Computed values

Compound & Symmetry & System & observed & Functional & Remark & Result \\
\hline
rhombohedral Sc$_3$GaO$_6$ & R3 & - & - & LDA & - & unit-cell parameter a 5.200 Å; c-axis length 13.84 Å; density 4.620 g/cm^3; mean NN distance 1.993 Å; smallest first-neighbour distance of scandium 2.017 Å; first-shell Sc bond distance (max.) 2.171 Å \\
triclinic CsTlAs$_2$F$_{12}$ & P-1 & -3.6% isotropic strain within the (001) plane & - & PBEsol & - & average electron effective mass 1.08 m_0 \\
trigonal Pb$_2$GeSn & P3m1 & - & - & PBE & doubtful & unit-cell parameter a 4.219 Å; c-axis length 9.184 Å; average Pb-site bond length (4 nearest neighbors) 3.212 Å \\
orthorhombic BaSrF$_4$ & Pmn2$_1$ & +1.2% shear deformation between [010] and [100] & - & PBE & - & theoretical electronic band gap 6.89 eV \\
tetragonal KFe$_2$BiAs & I4mm & +1.5% isotropic strain within the (100) plane & - & PBEsol & - & density of states N(E) averaged over approximately E$_F$ ± 0.2 eV 0.493 states/eV per atom; spin polarization P close to the Fermi level 16.38 %; highest spin magnetic moment among all atomic sites 1.937 Bohr magnetons; mean in-plane stress σ$_∥$ (positive = tensile) -0.406 GPa \\
orthorhombic Ba$_2$CaHf$_3$O$_9$ & Amm2 & +2.4% strain applied along the [100] axis & - & GLLB-SC & - & theoretical lowest direct bandgap 6.731 eV \\
Rb2CsScF6 & I4/m & -1.2% biaxial strain in the (110) plane & - & PET-MAD-S 1.6+D3(BJ) (machine-learned potential) & - & energy relative to the unstrained structure 1.423 meV atom⁻¹; mean in-plane stress σ$_∥$ (positive = tensile) -0.933 GPa \\
trigonal PbZnNCl & P3m1 & -3% isotropic strain within the (0001) plane & - & LDA & - & theoretical lowest direct bandgap 1.668 eV \\
orthorhombic PbGe$_9$ & Imm2 & -3% strain applied along the [100] axis & - & PET-OMAD-S (machine-learned potential) & - & energy relative to the unstrained structure 5.823 meV atom⁻¹; σ$_{uniaxial}$ (tensile > 0) -2.560 GPa \\
tetragonal Pb$_2$HfTiO$_6$ & P4mm & - & - & HSE06 & - & theoretical electronic band gap 2.87 eV \\
monoclinic LuAlTa$_2$O$_8$ & P2 & - & - & PBE & - & average electron effective mass 2.65 m_0 \\
tetragonal SrCaRu$_2$O$_6$ & I-42m & +3% strain applied along the [110] axis & - & PBEsol & - & avg. transverse strain ε$_T$ -1.059 % \\
cubic Cd$_4$TeS$_3$ & P-43m & +2.4% strain applied along the [111] axis & - & PBE+D3(BJ) & - & reciprocal of the direction-averaged inverse hole effective mass 0.232 m_0 \\
orthorhombic AgNiCu$_2$Al$_4$ & Pmmm & - & - & PBEsol & - & density of states N(E) averaged over approximately E$_F$ ± 0.2 eV 0.226 states/eV per atom \\
fluorite-type CoSi2 & Fm-3m & -3% biaxial strain in the (001) plane & unstrained CoSi2 (Fm-3m): volume = 12.87 Å³/atom (diffraction) & PBEsol & - & cell volume per atom 12.3 Å3/atom \\
tetragonal Ag$_2$PbSnSe$_4$ & I-4 & +3.38% shear deformation between [110] and [001] & - & PBE & - & theoretical electronic band gap 0.52 eV \\
hexagonal PdCoNi$_2$ & P-6m2 & - & - & PBEsol & - & density 10.08 g/cm^3; mean NN distance 2.451 Å; unit-cell parameter a 2.566 Å; c-axis length 8.167 Å; average Pd-site bond length (12 nearest neighbors) 2.600 Å \\
trigonal ScCu$_2$GaO$_4$ & P-3m1 & +3% isotropic strain within the (0001) plane & - & PBE & - & unit-cell parameter a 3.228 Å; c-axis length 11.33 Å; density 4.965 g/cm^3; mean NN distance 1.910 Å; smallest first-neighbour distance of gallium 2.091 Å; first-shell Ga bond distance (max.) 2.091 Å \\
monoclinic PtNiGe$_2$ & P2$_1$/c & -3.6% strain applied along the [001] axis & - & PBEsol & - & unit-cell parameter a 7.244 Å; unit-cell parameter b 5.996 Å; c-axis length 5.354 Å; density 11.40 g/cm^3; mean NN distance 2.376 Å; smallest first-neighbour distance of nickel 2.345 Å \\
cubic WFe$_2$Al & Fm-3m & - & - & PBE & not the ground state & compression modulus 240 GPa \\
Cu2AsBr & R3m, no. 160 & - & - & LDA & - & density 6.115 g/cm^3; mean NN distance 2.302 Å; unit-cell parameter a 3.525 Å; avg. 1NN shell distance (Cu site) 2.364 Å \\
Hg4SSeTe2 & Amm2 & - & - & PET-MAD-S 1.6+D3(BJ) (machine-learned potential) & without LO-TO splitting & highest Γ-point phonon frequency 231 cm^-1 \\
monoclinic HfTi$_3$Si$_4$ & Pm & - & - & LDA & - & density of states N(E) averaged over approximately E$_F$ ± 0.4 eV 0.371 states/eV per atom \\
tetragonal Sr$_2$NbSnO$_6$ & P4/mmm & - & - & BLYP & - & density of states N(E) averaged over approximately E$_F$ ± 0.2 eV 0.143 states/eV per atom \\